First-principles data

Ba2RuTaO6 (P4/mmm, #123), ε_biax = +3.6% in the (001) plane by PBEsol → lattice constant a 4.201 Å, lattice constant c 7.915 Å, density 7.760 g/cm³, mean distance to the nearest neighbour 2.180 Å, shortest distance from O to its first shell of neighbours 1.934 Å, longest distance from O to its first shell of neighbours 2.100 Å
TiRuO3 (R3c, #161), +1% uniaxial strain parallel to [0001] by r2SCAN → lattice constant a 4.856 Å, lattice constant c 15.09 Å, density 6.368 g/cm³, mean distance to the nearest neighbour 1.964 Å, shortest distance from Ti to its first shell of neighbours 1.942 Å, longest distance from Ti to its first shell of neighbours 2.111 Å
Na3V4O8 (Pmmn, #59) by PBE+U → lattice constant a 3.076 Å, lattice constant b 11.28 Å, lattice constant c 10.19 Å
Si2N2O (Cmc2_1, #36), -2.4% uniaxial strain parallel to [100] by LDA → lattice constant a 8.674 Å, lattice constant b 5.533 Å, lattice constant c 4.857 Å, density 2.855 g/cm³, mean distance to the nearest neighbour 1.656 Å, shortest distance from Si to its first shell of neighbours 1.617 Å; vs experiment: Si2N2O (Cmc21): a = 8.872, b = 5.492, c = 4.849 Å (diffraction, on the paper's own axes); unstrained Si2N2O (orthorhombic, Cmc21): density 2.81 g/cm³ (theoretical density)
SrYbMg4Sb4 (P2/m, #10) by PBEsol (remark: doubtful) → lattice constant a 7.527 Å
W4Se5Te3 (P3m1), +1.5% biaxial strain in the (0001) plane by PBE+D3(BJ) → lattice constant a 3.411 Å, lattice constant c 26.12 Å, density 9.547 g/cm³, mean distance to the nearest neighbour 2.596 Å, shortest distance from Se to its first shell of neighbours 2.552 Å, longest distance from Se to its first shell of neighbours 2.562 Å
Cr4Mn19B2C4 (Imm2) by PBE → lattice constant a 7.374 Å, lattice constant b 10.50 Å, lattice constant c 7.367 Å
Pb2CdSeTe2 (P-3m1, #164) by PBE → lattice constant a 4.463 Å, lattice constant c 10.88 Å, density 7.619 g/cm³, mean distance to the nearest neighbour 3.092 Å
cubic perovskite SrCoO3 (Pm-3m), -1% biaxial strain in the (111) plane by PBEsol → lattice constant a 3.766 Å, density 6.048 g/cm³, mean distance to the nearest neighbour 2.036 Å, shortest distance from Co to its first shell of neighbours 1.883 Å, longest distance from Co to its first shell of neighbours 1.883 Å, strain normal to the (111) plane 0.692 %; vs experiment: unstrained SrCoO3 (cubic perovskite, Pm-3m): a = 3.836 Å; unstrained SrCoO3 (perovskite, Pm-3m): density 5.605 g/cm³ (from unit-cell volume)
ordered Hf0.25Ti0.75Si0.5Ge0.5 (Pm, #6), ε_biax = -0.75% in the (001) plane by r2SCAN → lattice constant a 5.068 Å, lattice constant b 3.687 Å, lattice constant c 6.761 Å, density 6.880 g/cm³, mean distance to the nearest neighbour 2.534 Å, shortest distance from Ge to its first shell of neighbours 2.559 Å
V9Ge2Si (P-4m2, #115) by PBE → lattice constant a 4.746 Å, lattice constant c 14.23 Å
NiAs-type TiS by PBEsol → lattice constant a 3.207 Å, lattice constant c 6.412 Å, density 4.648 g/cm³, mean distance to the nearest neighbour 2.449 Å; vs experiment: a = 3.299, c = 6.38 Å (NiAs type, 298 K), density 4.46 g/cm³
SnCdO2 (P4mm, #99), 3 GPa by rev-vdW-DF2 → lattice constant a 3.918 Å, lattice constant c 13.77 Å, density 6.205 g/cm³, mean distance to the nearest neighbour 2.201 Å, shortest distance from Cd to its first shell of neighbours 2.157 Å, longest distance from Cd to its first shell of neighbours 2.257 Å
ordered Ge1.5Si1.5N4 (Cc, #9) by PBE → lattice constant a 8.023 Å, lattice constant b 14.03 Å, lattice constant c 5.827 Å, density 4.193 g/cm³, mean distance to the nearest neighbour 1.765 Å, β of the conventional cell 90.59 °
Eu3Cu4Ga7 (C2/m, #12) by PBE+U → lattice constant a 16.13 Å, lattice constant b 4.285 Å, lattice constant c 9.890 Å, β of the conventional cell 127.4 °
GeP, nanosheet by PBEsol → lattice constant a 3.616 Å, lattice constant b 21.16 Å, mean distance to the nearest neighbour 2.346 Å, height between the outermost atoms 4.958 Å, shortest distance from P to its first shell of neighbours 2.339 Å, longest distance from P to its first shell of neighbours 2.373 Å